NaGaS2 (sodium gallium sulfide) (I-42d, No. 122) by vdW-DF3-opt2 → atomic volume 22.7 Å³/atom
CaCr2O4 (P21/m) by r2SCAN+U → atomic volume 11.7 Å³/atom; vs experiment: CaCr2O4 (Pmmn): volume 11.79 Å³/atom (diffraction)
TlYTe2 (thallium yttrium telluride) (P63/mmc, No. 194) by r2SCAN+rVV10 → atomic volume 34.2 Å³/atom
Sr3Co2O5Cl2 (Fmmm) by r2SCAN+U → atomic volume 15.3 Å³/atom; vs experiment: Sr3Co2O5Cl2 (I4/mmm): volume 15.33 Å³/atom (diffraction)
SrV2Cl6 (strontium vanadium chloride) (P-31m, No. 162) by r2SCAN+U → atomic volume 25.3 Å³/atom
Sr2TeI2 (P-3m1, No. 164) by r2SCAN+rVV10 → atomic volume 41.9 Å³/atom
ordered Hf0.75Zr0.25O2 (P1, No. 1) by r2SCAN → atomic volume 11.2 Å³/atom
Cs2Cu3O4 (cesium copper oxide) (R-3m, No. 166) by r2SCAN → atomic volume 18.3 Å³/atom
CsHgAlF6 (cesium mercury aluminum fluoride) (Imma, No. 74) by r2SCAN → atomic volume 16.0 Å³/atom
BaMgPtSi2 (barium magnesium platinum silicide) (P4/nmm, No. 129) by r2SCAN → atomic volume 21.6 Å³/atom
LiAgCrF6 (lithium silver chromium fluoride) (C2/c, No. 15) by r2SCAN+U → atomic volume 11.8 Å³/atom
LaCm3O6 (P3m1, No. 156) by r2SCAN → atomic volume 15.4 Å³/atom
SrEu(HF2)2F2 (P4mm) by r2SCAN → atomic volume 13.7 Å³/atom
molybdenum tetrafluoride (MoF4) (Cmmm, No. 65) by r2SCAN+U → atomic volume 11.4 Å³/atom
germanium arsenide (GeAs) (R3m, No. 160) by r2SCAN+D4 → atomic volume 24.0 Å³/atom
RbBaVSe4 (rubidium barium vanadium selenide) (P21/m, No. 11) by PBE → atomic volume 34.0 Å³/atom
MgV(BO3)2 (R-3, No. 148) by r2SCAN+U → atomic volume 8.9 Å³/atom
NaFe(SeO4)2 (C2/m, No. 12) by r2SCAN → atomic volume 13.3 Å³/atom; vs experiment: volume 13.34 Å³/atom (diffraction)
RhRuO4 (rhodium ruthenium oxide) (P21/c, No. 14) by r2SCAN → atomic volume 10.4 Å³/atom
La2TaN2 (lanthanum tantalum nitride) (P4/nmm, No. 129) by r2SCAN → atomic volume 18.7 Å³/atom
AuOBr (Cmme, No. 67) by r2SCAN+D4 → atomic volume 24.7 Å³/atom
BaCo2Se4 (barium cobalt selenide) (I4/m, No. 87) by r2SCAN → atomic volume 24.5 Å³/atom
NbWO3Br5 (P1, No. 1) by vdW-DF3-opt2 → atomic volume 25.3 Å³/atom
Cu2Hg3S4 (copper mercury sulfide) (P-1, No. 2) by r2SCAN+rVV10 → atomic volume 20.3 Å³/atom